First-principles data

Compound  Symmetry  System  Theory  Remark  Result  experiment
C10H6Se2  No. 2  (001)-plane biaxial strain: +2%  r²SCAN+D3(BJ)  -  average volume per atom 12.0 Å³/atom  unstrained C10H6Se2 (P-1): volume 12.25 Å³/atom (298 K, diffraction)
BaAgCuSb2  No. 129  -  MS0  -  average volume per atom 24.5 Å³/atom  -
W2Pt4CuNi  No. 129  -  PBEsol  -  average volume per atom 14.0 Å³/atom  -
RhCo6Pt  No. 187  -  optB86b-vdW  -  D(E) averaged from about 0.2 eV below to about 0.2 eV above E_F 0.832 states/eV per atom; spin polarization near E_F -41.76 %; highest spin magnetic moment among all atomic sites 1.722 μ_B  -
ordered Cd0.5Hg0.5BeS2  No. 121  -  r2SCAN  -  ΔH_f -0.77 eV atom⁻¹  -
Mn2Ni2PdCu  No. 139  ordering with I4/mmm symmetry, 56% of pairs unlike  r2SCAN  -  D(E) averaged from about 0.4 eV below to about 0.4 eV above E_F 0.413 states/eV per atom; spin polarization near E_F -25.91 %; highest spin magnetic moment among all atomic sites 3.879 μ_B; ΔE relative to the I4/mmm ordered structure (67% unlike pairs) 5.051 meV per atom  -
NbZr2Ru4Ge2Si2  Immm  -  PBEsol  -  θ_D from elastic constants 432.4 K  -
ordered Mg0.2Zn0.8S0.6Se0.4  No. 160  -  HSE06  -  theoretical minimum direct energy gap 2.553 eV; reciprocal of the direction-averaged inverse hole effective mass 0.430 m_e  -
Ba2YNbO6  Fm-3m  +1% uniaxial strain along [111], other dimensions held  LDA  doubtful  electron effective mass m* 0.66 m_e  -
S  P3221  at 1 GPa  evGW0@r²SCAN  -  theoretical bandgap energy 3.89 eV  S (Fddd) at ambient pressure: band gap 2.65 eV (298 K)
TaRuNiSi3  No. 160  -  LDA  -  theoretical bandgap energy 0.00 eV  -
MgVO3  No. 148  FM  PBEsol  -  D(E) averaged from about 0.4 eV below to about 0.4 eV above E_F 0.499 states/eV per atom; spin polarization near E_F 95.07 %; highest spin magnetic moment among all atomic sites 0.810 μ_B  -
C4Br6  No. 12  -  r2SCAN  doubtful  electron effective mass m* 1.79 m_e  -
Nb8Si  No. 139  -  mBEEF  -  D(E) averaged from about 0.2 eV below to about 0.2 eV above E_F 0.900 states/eV per atom  -
LuCu6Se8  No. 225  -  PBEsol  -  lowest zone-centre optic mode frequency (negative when imaginary) 48.57 1/cm  -
Sc2LiAgSe4  Ima2  -  HSE06  -  ΔH_f -1.51 eV atom⁻¹  -